DFT results

compound	space group	theory	volume [Å³ per atom]	expt.
V<sub>4</sub>WAl	No. 65	r2SCAN	14.1	-
Ti2InC	R3m	r2SCAN	15.0	-
MgRh6Si4	P-6m2	r2SCAN	14.0	-
quadruple perovskite DyCu3Fe4O12	-	r2SCAN+U	10.0	volume = 9.78 Å³/atom (300 K, diffraction)
Zr<sub>6</sub>SnSb	No. 38	r2SCAN	22.2	-
Ba<sub>6</sub>Co<sub>7</sub>F<sub>26</sub>	No. 8	r2SCAN+U	14.2	-
K<sub>2</sub>CuAuBr<sub>6</sub>	No. 139	r2SCAN+rVV10	29.6	-
Ce<sub>3</sub>NiPt<sub>2</sub>Pb<sub>2</sub>Sn	No. 38	r2SCAN	23.3	-